Computed values

formula & symmetry & system & functional & remark & V/N [Å³/atom] & experiment \\
\hline
tantalum(V) oxide & I4/mmm, no. 139 & - & DFT (PBEsol) & - & 19 & Ta2O5 (Pmmm): volume = 12.73 Å³/atom (diffraction) \\
Fe2CoNi & P4/mmm, no. 123 & - & rSCAN & - & 11 & - \\
ordered Zr0.4Ti0.6N & C2/m, no. 12 & +1% strain applied along the [001] axis & DFT (r2SCAN) & - & 11 & - \\
SnMgSTe & R3m, no. 160 & - & r2SCAN+rVV10 & - & 25 & - \\
ordered WS0.5Se1.5 & P3m1, no. 156 & -1% strain applied along the [1-100] axis & SevenNet-l3i5+D3(BJ) (machine-learned potential) & - & 19 & - \\
Al2PSb & P4/mmm & - & WC & - & 20 & - \\
HfGe2Si3N8 & Cm, no. 8 & +1.6% strain applied along the [001] axis & DFT (PBEsol) & - & 10 & - \\
Mg2Cd3SeTe4 & Cm, no. 8 & - & PET-OMat-S (machine-learned potential) & - & 34 & - \\
NbHf3O8 & C222, no. 21 & +1.6% strain applied along the [100] axis & DFT (PBEsol) & - & 14 & - \\
Fe2Co3Pt3 & P4mm, no. 99 & -0.5% strain applied along the [100] axis & DFT (PBEsol) & - & 13 & - \\
Hf2ZrMoN4 & P3m1 & - & PET-OMat-S (machine-learned potential) & - & 12 & - \\
Hf5CN4 & C2/m, no. 12 & - & PET-MAD-S 1.6 (machine-learned potential) & - & 12 & - \\
hcp cadmium metal & - & external pressure of 2 GPa & DFT (PBEsol) & - & 20 & Cd (P63/mmc) at ambient pressure: volume = 21.59 Å³/atom (diffraction) \\
Mg5ZnO6 & Cmmm, no. 65 & - & SevenNet-0 (machine-learned potential) & - & 10 & - \\
V2TaNbSe8 & C2/m, no. 12 & - & DFT-LDA & - & 19 & - \\
Mo3ReS8 & P-6m2, no. 187 & -4.5% strain applied along the [1-100] axis & GFN1-xTB (tight binding) & doubtful: it relaxed to a cell whose proportions differ from the given one's by over 8% & 17 & - \\